crystal	symmetry	case	observed	method	remark	volume [Å³/atom]
orthorhombic ordered PbZr0.5Ti0.5O3	#38	-	-	PBE	-	14.4
hexagonal HfWN2	#187	-	-	PBE	-	11.1
orthorhombic GeNbCSn	#25	-	-	optB88-vdW	-	21.3
Al4AsN3	P-43m	-	-	PBEsol	-	13.0
Nb2CoNiSi2	R-3m	-	-	vdW-DF-cx	-	15.2
In2Ga2NAs3	Pm	-	-	MACE-MPA-0+D3(BJ) (machine-learned potential)	-	21.9
Cs2NaCrF6	Fm-3m	-	Cs2NaCrF6 (R-3m): volume = 16.88 Å³/atom (diffraction)	LAK	-	16.3
Hf3TiN4	Pm-3m	-	-	PBE	-	11.3
Li2TaNbO6	R3	at 5 GPa	-	PET-OMat-S (machine-learned potential)	-	10.9
cubic titanium orthosilicate (TiSiO4)	#216	initialized in the F-43m phase	-	SevenNet-0 (machine-learned potential)	-	20.9
SnSiC2	R3m	+1.6% biaxial strain in the (0001) plane	-	PBEsol	-	13.4
Pd2TeSe3	P21	+1.6% biaxial strain in the (010) plane	-	PBEsol	-	20.7
orthorhombic HfSnSi2O8	#71	-	-	PBE+U	-	10.5
TiO2	Pnma	+1.5% biaxial strain in the (010) plane	unstrained TiO2 (P42/mnm): volume = 10.38 Å³/atom (diffraction)	MACE-MPA-0 (machine-learned potential)	doubtful	17.6
tetragonal AlInMnNi	#123	+3% biaxial strain parallel to (001)	-	MACE-MPA-0 (machine-learned potential)	-	14.9
triclinic VRuP6	#2	-	-	PBE	-	15.8
hcp rhodium	-	pressure: 6 GPa	Rh (Fm-3m) at ambient pressure: volume = 13.75 Å³/atom (diffraction)	rSCAN	-	13.6
NiAs-type molybdenum mononitride	-	+1.5% biaxial strain parallel to (10-10)	unstrained MoN (P63mc): volume = 10.01 Å³/atom (diffraction)	PBE	-	10.3
trigonal In3Al3PAs5	#156	-1.5% biaxial strain parallel to (0001)	-	LDA	-	23.9
Bi3InSe3Te3	R3m	-	-	PBE+D3(BJ)	-	30.0
cubic Ba2PrSbO6	#225	+1.6% biaxial strain parallel to (110)	-	SevenNet-l3i5 (machine-learned potential)	-	16.8
rutile tantalum dioxide	#136	-	TaO2 (I41/a): volume = 11.31 Å³/atom (diffraction)	PBE	-	12.0
monoclinic IrNi3SiGe3	#6	-	-	PBEsol	-	13.4
hexagonal SrIn2As2	#194	-2.4% uniaxial strain parallel to [11-20]	-	MACE-MPA-0 (machine-learned potential)	-	29.0
monoclinic ordered AlP0.75As0.25	#8	-	-	PBEsol	-	21.0
Zn6SeS2Te3	P31m	-	-	r2SCAN	-	24.5
tetragonal ordered As0.5Sb0.5Ta0.25Nb0.75Ge	#107	-	-	PBEsol	-	17.7
monoclinic ordered MgGa0.5Al1.5O4	#8	+1.2% uniaxial strain parallel to [010]	-	PBEsol	-	10.1
tetragonal ordered PbSe0.5Te0.5	#123	+1.5% uniaxial strain parallel to [110]	-	GFN1-xTB (tight binding)	-	28.7
trigonal Mg3H4Se5	#164	pressure: 4 GPa	-	PBE+D3(BJ)	-	16.1
CdS	P63mc	-	CdS (F-43m): volume = 24.81 Å³/atom (diffraction)	PBEsol	-	24.6
tetragonal SnGe5	#119	-	-	LDA	-	23.6